Calculated properties

- NbCrS4 in P-6m2, No. 187, pressure: 4 GPa: rVV10 (remark: doubtful) computed Eg 0.00 eV
- AlB3N4 in Pmm2: PBE+D3(BJ) volume per atom 9.9 Å³/atom
- ordered Hf0.75Ti0.25N in Pmm2, No. 25, ε_[001] = -1.5%, uniaxial: r2SCAN meta-GGA (remark: doubtful) density of states within about 0.2 eV of the Fermi energy 0.282 states/eV per atom
- Au3CuSi4 in P2/m: DFT (PBEsol) ΔEf 0.08 eV atom⁻¹
- cubic CaSiO3 perovskite in Pm-3m: PBE0@PBE computed Eg 6.14 eV
- ordered Si0.125Ge0.875 in Pmm2, No. 25: HSE06 hybrid DFT (remark: doubtful: the step to a band edge, which was taken from another method's bands, may not hold here) computed Eg 0.83 eV
- 1T-hafnium(IV) sulfide in P-3m1, No. 164, uniaxial strain ∥ [11-20]: +2%, transverse dimensions constant: PBE+D3(BJ) strain energy 3.626 meV per atom, longitudinal stress in uniaxial tension (+) or compression (−) 2.778 GPa
- YZn in Pm-3m, No. 221, keeping the MgY lattice: DFT (PBEsol) density of states within about 0.2 eV of the Fermi energy 1.132 states/eV per atom, mean magnitude of the group velocity on the Fermi surface 3.292 10⁵ m/s, polarization-averaged intraband plasma energy 4.059 eV, direction-averaged resistivity scaling figure of merit (ρ0λ) 12.31 10⁻¹⁶ Ω m²
- ZnBeSe2 in P3m1, No. 156: DFT (PBE) (remark: without LO-TO splitting) highest Γ-point phonon frequency 492 cm-1
- Ba2YNi4O8 in Cmmm: MACE-MPA-0 (machine-learned potential) volume per atom 13.9 Å³/atom
- ordered Mo0.5W0.5Se2 in P-6m2, No. 187: DFT-LDA computed Eg 0.76 eV [expt.: Mo0.5W0.5Se2 (monolayer, P63/mmc): optical gap 1.57 eV (monolayer, 300 K, photoluminescence)]
- ZrCo6Ge6 in P6/mmm, +0.8% biaxial strain in the (11-20) plane: PET-OMAD-S (machine-learned potential) volume per atom 12.9 Å³/atom [expt.: unstrained ZrCo6Ge6 (P6/mmm): volume 13.32 Å³/atom (diffraction)]